Computed values

1. WNiSb2 (space group P6_3/mmc, no. 194): MACE-MPA-0 (machine-learned potential) volume 19 Å³/atom
2. SiO2 (silicon dioxide) (space group P2_1/c, no. 14), biaxially strained by -3% in the (001) plane, cell otherwise fixed: PBEsol0 calculated smallest direct gap 8.343 eV; vs measured: unstrained SiO2 (P42/mnm): optical gap = 8.75 eV (single crystal, 290 K, optical absorption threshold)
3. Pu2O3 (space group P-3m1), +2.4% uniaxial strain along [11-20]: SOGGA11 net moment 2.0 μB/atom
4. GaPbNb4C2 (space group P-6m2, no. 187): PET-MAD-S 1.6 (machine-learned potential) bulk modulus 151 GPa
5. Ga5As2Sb3 (space group I-4m2, no. 119), under uniaxial strain of +0.8% in the [110] direction: evGW0@r2SCAN calculated smallest direct gap 0.925 eV
6. Y3ZnGa2 (space group I4/mmm), -1.5% biaxial strain in the (001) plane: vdW-DF-cx density of states within about 0.4 eV of the Fermi level 0.602 states/eV per atom
7. C14 Co2Ta (space group P6_3/mmc, no. 194): SevenNet-l3i5 (machine-learned potential) volume 13 Å³/atom; vs measured: Co2Ta (Fd-3m): volume = 12.59 Å³/atom (diffraction)
8. Bi2TeSeS (space group C2/m, no. 12): HSE06+D3(BJ) calculated smallest direct gap 0.647 eV
9. MgCeNi2P2 (space group P-3m1): SevenNet-l3i5 (machine-learned potential) bulk modulus 132 GPa
10. InRu2Y3 (space group P4/mmm, no. 123): DFT (LDA) energy of formation -0.4 eV/atom
11. CuPt7 (space group Fm-3m, no. 225), biaxial ε_∥ = +3%, (001) plane: DFT (r2SCAN) volume 15 Å³/atom; vs measured: unstrained CuPt7 (Fm-3m): volume = 14.77 Å³/atom (diffraction)
12. VNiO4 (space group C2/m, no. 12): r2SCAN+rVV10 (remark: doubtful: it includes the strain energy of another functional's geometry) energy of formation -1.9 eV/atom
13. Ge4SnSTe2Se2 (space group C2/m, no. 12): DFT-PBEsol energy of formation -0.2 eV/atom
14. MnMoAs (space group P4_2/mmc, no. 131): DFT-PBEsol density of states within about 0.4 eV of the Fermi level 0.514 states/eV per atom, energy relative to the F-43m order 189.7 meV/atom
15. Co5NiGe4 (space group Pm): BEEF-vdW net moment 0.2 μB/atom
16. WRuO4 (space group Cmmm, no. 65): DFT-PBEsol volume 11 Å³/atom
17. MgPb3Se2Te2 (space group R3m), -2% biaxial strain in the (10-10) plane: DFT (r2SCAN) hole mass (harmonic mean over directions) 0.165 m_e, energy relative to the unstrained cell 5.870 meV/atom, mean in-plane stress, positive in tension -1.585 GPa
18. Au2SnS2Se (space group Cmc21): DFT-PBEsol (remark: doubtful) mean electron mass 0.33 m_e
19. AgAu3 (space group I4/mmm, no. 139): SevenNet-0 (machine-learned potential) shear modulus (Hill average) 9.75 GPa, Young's modulus (Hill average) 28.50 GPa, elastic constant C11 134.8 GPa, elastic constant C12 117.3 GPa, elastic constant C13 115.2 GPa, elastic constant C33 132.3 GPa
20. Ge4SnSe2Te3 (space group R3m, no. 160): PET-OMAD-S (machine-learned potential) energy of formation -0.2 eV/atom
21. NbTa3 (space group Cmcm, no. 63), sheared by +2.25% between the [001] and [100] axes: WC density of states within about 0.2 eV of the Fermi level 1.349 states/eV per atom
22. Co4Mn2SiGe (space group P4/mmm, no. 123): MACE-MPA-0 (machine-learned potential) (remark: without LO-TO splitting) top optical phonon 324 cm-1
23. Zn5Mg2O7 (space group Imm2, no. 44), 48% unlike-species pairs, Imm2 ordering: vdW-DF energy of formation -2.1 eV/atom
24. TaVSi (space group P4/nmm): SevenNet-0 (machine-learned potential) shear modulus (Hill average) 30.72 GPa, Young's modulus (Hill average) 87.52 GPa, elastic constant C11 195.0 GPa, elastic constant C12 194.1 GPa, elastic constant C13 170.9 GPa, elastic constant C33 295.6 GPa